Formula; Space group; Case; Theory; Remark; Volume [Å³ per atom]; experiment
AsI3; R-3; -; r²SCAN+D3(BJ); -; 38.6; volume 40.19 Å³/atom (diffraction)
AgTlS; Pnma; -; MACE-MPA-0 (machine-learned potential); -; 25.7; -
ordered AuCl0.5Br0.5; I41md; -1.2% isotropic strain within the (001) plane; PBE; -; 29.8; -
AlN; F-43m; +0.8% isotropic strain within the (110) plane; PBE; -; 10.8; unstrained AlN (P63mc): volume 10.43 Å³/atom (diffraction)
NiCuAl; Cm; uniaxial [001] strain of +2.4%; EAM (force field); doubtful: it relaxed to a cell whose proportions differ from the given one's by over 8%; 13.3; -
IrCoAl4; Cmmm; uniaxial [100] strain of -0.75%; PBEsol; -; 15.7; -
anti-CdCl2-type Cs2O; -; -; PBEsol; -; 33.5; volume 33.10 Å³/atom (diffraction)
BiSbSe2Te; R3m; -; PET-OMAD-S+D3(BJ) (machine-learned potential); -; 27.2; -